First-principles data

Formula & Space group & System & Functional & Remark & Result & expt. \\
\hline
monoclinic ZrO$_{2}$ & P2$_{1}$/c, No. 14 & diffusion of interstitial In, q = +3 & DFT (r2SCAN) & - & barrier to migration along the ($\bar{1}$ 0 2) plane 2.17 eV; upper bound to the energy barrier for migration in three dimensions 2.31 eV & - \\
Al$_{2}$Sr$_{2}$O$_{5}$ (110) surface & Ima2, No. 46 & outermost layer half a plane of Al, subsurface SrO & DFT (r2SCAN) & - & average surface energy 1.17 J/m²; energy of the lowest unoccupied surface state below the CBM 1.00 eV; mean tensile surface stress τ (in-plane average) -0.2 N/m & - \\
ZrCa$_{2}$O$_{4}$ & Pbam, No. 55 & O diffusion via vacancies, ion charge: -2, path: the easiest that leads in all three directions & r2SCAN on a learned potential's paths & - & migration barrier E$_{m}$ for 3D percolation 1.28 eV & - \\
CoHfSi (100) surface & Pnma, No. 62 & outermost layer half a plane of Hf, subsurface Co & DFT (r2SCAN) & - & average surface stress (f$_{xx}$ + f$_{yy}$)/2 (positive in tension) 2.1 N/m & - \\
Mg5Pd2 & P63/mmc & (10-10) surface, ending in half a plane of Mg over Mg & DFT (r2SCAN) & - & surface energy σ 0.99 J/m² & - \\
HfO$_{2}$ & Pca2$_{1}$, No. 29 & complex formed by F at the O position and Mg at the Hf position & DFT (r2SCAN) & - & complex binding energy ((F$_{O}$–Mg$_{Hf}$)$^{-1}$ formed from F$_{O}^{+1}$ + Mg$_{Hf}^{-2}$, positive if bound) 0.90 eV; complex binding energy ((F$_{O}$–Mg$_{Hf}$)$^{-3}$ formed from F$_{O}^{-1}$ + Mg$_{Hf}^{-2}$, positive if bound) 0.39 eV & - \\
BaS$_{3}$ (001) surface & P2$_{1}$2$_{1}$2, No. 18 & outermost layer S, subsurface S and BaS & r2SCAN+rVV10 & - & displacement of surface sulfur atoms away from the middle of the slab -0.01 Å & - \\
B1 PbSe & - & Pb self-interstitial, under the most favorable growth conditions for the defect & r2SCAN+rVV10 with HSE06 band edges & further charges may be stable & defect formation enthalpy with the Fermi energy at midgap 1.90 eV & - \\
CeSn3 & Pm-3m & - & DFT (r2SCAN) & - & V/N 26.6 Å^3/atom & volume = 26.14 Å³/atom (diffraction) \\
ZnSn2O5 & Cmcm & Er on Zn's site & r2SCAN with HSE06 band edges & 4f levels left out & charge-state transition level (+1/0) referenced to the VBM 2.72 eV; charge-state transition level (+1/0) under the CBM 0.02 eV & - \\
C$_{6}$H$_{6}$O$_{4}$ (10$\bar{2}$) surface & P2$_{1}$/m, No. 11 & outermost layer half a plane of H, subsurface H (out of CH), C (out of C$_{2}$O), O (out of H$_{2}$O), O (out of C$_{2}$H$_{2}$O), C$_{2}$H$_{2}$ (out of C$_{2}$H$_{2}$O), 2 H (out of H$_{2}$O), CO (out of C$_{2}$O), C (out of CH), CO, half a plane of H and CO & r2SCAN+rVV10 & - & surface energy σ 0.16 J/m² & - \\
Ba3Sn2O7 & I4/mmm & Sn vacancy & r2SCAN with HSE06 band edges & - & charge-state transition level (-3/-4) referenced to the VBM 2.23 eV; charge-state transition level (-3/-4) under the CBM 1.31 eV & - \\
Zn$_{2}$SiO$_{4}$-IV (011) surface & - & outermost layer SiO, subsurface O & DFT (r2SCAN) & - & displacement of surface oxygen atoms away from the middle of the slab -0.10 Å; displacement of surface silicon atoms away from the middle of the slab -0.83 Å & - \\
AlTi$_{3}$C$_{2}$ & P6$_{3}$/mmc, No. 194 & aluminum–titanium anti-site defect pair, charge: 0 & DFT (r2SCAN) & - & total energy change on exchanging the positions of two nearby atoms 3.16 eV & - \\
C$_{2}$H$_{10}$As$_{2}$N$_{2}$O$_{4}$ & C2/c, No. 15 & S at the O position, 8f site at (0.2, 0.1, 0.2), in equilibrium with the host's decomposition products & r2SCAN+rVV10 with HSE06 band edges & further charges may be stable & E$_{f}$(q = +1, E$_{F}$ = E$_{VBM}$) -0.31 eV; E$_{f}$(q = 0, E$_{F}$ = E$_{VBM}$) 0.34 eV & - \\
TiP-type HfP (0001) surface & P6$_{3}$/mmc, No. 194 & outermost layer half a plane of P, subsurface Hf & DFT (r2SCAN) & - & surface energy σ 2.19 J/m² & - \\
Al$_{2}$C$_{3}$N$_{6}$ & R$\bar{3}$c, No. 167 & Al antisite on the N site & hybrid DFT (HSE06) & further charges may be stable & charge-state transition level (+4/+2) referenced to the VBM 2.12 eV; charge-state transition level (+4/+2) under the CBM 2.05 eV; charge-state transition level (+2/0) referenced to the VBM 2.86 eV; charge-state transition level (+2/0) under the CBM 1.31 eV; charge-state transition level (0/-2) referenced to the VBM 3.16 eV; charge-state transition level (0/-2) under the CBM 1.02 eV & - \\
IrPS & P213 & S vacancy & DD-RSH-CAM & - & charge-state transition level (+2/+1) referenced to the VBM 0.66 eV; charge-state transition level (+2/+1) under the CBM 1.86 eV; charge-state transition level (+1/0) referenced to the VBM 0.80 eV; charge-state transition level (+1/0) under the CBM 1.72 eV; charge-state transition level (0/-1) referenced to the VBM 2.00 eV; charge-state transition level (0/-1) under the CBM 0.52 eV & - \\
CdMgTe$_{2}$ (100) surface & Pmc2$_{1}$, No. 26 & outermost layer MgTe, subsurface CdTe, from the bulk band edges & r2SCAN+rVV10 & - & valence band maximum below the vacuum level 5.77 eV & - \\
In$_{4}$As$_{3}$P & P$\bar{4}$3m, No. 215 & O at the P position & hybrid DFT (HSE06) & - & charge-state transition level (+1/0) referenced to the VBM 0.65 eV; charge-state transition level (+1/0) under the CBM 0.00 eV & - \\
AlInAs$_{2}$ (01$\bar{1}$8) surface & R3m, No. 160 & outermost layer InAlAs, subsurface As, from the bulk band edges & r2SCAN+rVV10 & - & valence band maximum below the vacuum level 5.09 eV & - \\
BiMn(AsO4)2 & Imm2 & (011) surface, ending in Bi over 2 O & DFT (r2SCAN) & - & WF 5.79 eV & - \\
Sn(SCN)F & Pnma & (010) surface, ending in Sn(SCN)F over Sn(SCN)F, from the bulk band edges & hybrid DFT (HSE06) & - & valence band maximum below the vacuum level 6.00 eV & - \\
Y$_{2}$OS$_{2}$ & P2$_{1}$/c, No. 14 & S vacancy, on the 4e position, fractional coordinates 0.42, 0.22, 0.47 & r2SCAN with HSE06 band edges & further charges may be stable & charge-state transition level (+2/+1) referenced to the VBM 2.16 eV; charge-state transition level (+2/+1) under the CBM 1.42 eV; charge-state transition level (+1/0) referenced to the VBM 2.80 eV; charge-state transition level (+1/0) under the CBM 0.78 eV & - \\
Ag2BeGeS4 & I-4, no. 82 & Ge_Be & r2SCAN with HSE06 band edges & further charges may be stable & charge-state transition level (+2/0) referenced to the VBM 1.24 eV; charge-state transition level (+2/0) under the CBM 1.42 eV; charge-state transition level (0/-2) referenced to the VBM 2.58 eV; charge-state transition level (0/-2) under the CBM 0.08 eV & - \\
Al$_{3}$Hf$_{5}$N & P6$_{3}$/mcm, No. 193 & dilute limit of Cu doping & DFT (r2SCAN) & it replaces Al & heat of solution ΔH$_{sol}$ at the solubility limit 0.70 eV; volume change -3.9 Å³ per solute atom & - \\
C10H12MnN2O6 & C2/c & (100) surface, ending in half a plane of H over H, from the bulk band edges & hybrid DFT (HSE06) & - & valence band maximum below the vacuum level 5.39 eV & - \\
V$_{2}$O$_{5}$ & C2/m, No. 12 & neutral vanadium vacancy, under vanadium-rich conditions & r2SCAN+rVV10 & - & unrelaxed defect formation energy 16.41 eV; total moment difference (final − initial) 1 μ_B & - \\
Al$_{4}$HfC$_{4}$ & P$\bar{3}$m1, No. 164 & dilute limit of Zr doping & DFT (r2SCAN) & it replaces Hf & heat of solution ΔH$_{sol}$ at the solubility limit 0.06 eV; volume change 1.2 Å³ per solute atom & - \\
Ag8GeS6 & Pna21 & Al on Ge's site & r2SCAN with HSE06 band edges & - & charge-state transition level (0/-1) referenced to the VBM 0.06 eV; charge-state transition level (0/-1) under the CBM 1.48 eV & - \\
Sn$_{7}$Ti$_{3}$O$_{20}$ & Cmmm, No. 65 & Sn vacancy, at fractional coordinates (0, 0.5, 0.1), position 4l & r2SCAN with HSE06 band edges & - & charge-state transition level (+1/0) referenced to the VBM 1.33 eV; charge-state transition level (+1/0) under the CBM 2.38 eV; charge-state transition level (0/-1) referenced to the VBM 1.37 eV; charge-state transition level (0/-1) under the CBM 2.33 eV & - \\
Rh$_{0.254}$Ni$_{0.746}$ & Fm$\bar{3}$m, No. 225 & randomly substituted solid solution & DFT (r2SCAN) & - & V/N 11.5 Å^3/atom & - \\